{"formula": "Ti2VCN2", "sg": "P3m1", "xc": "DFT-PBEsol", "incompressibility [GPa]": 303}
{"formula": "tetragonal LaVO4", "sg": "I41/amd", "xc": "DFT-PBEsol", "incompressibility [GPa]": 116, "experiment": "LaVO4 (I41/amd): bulk modulus = 93 GPa (nanostructure, high-pressure XRD)"}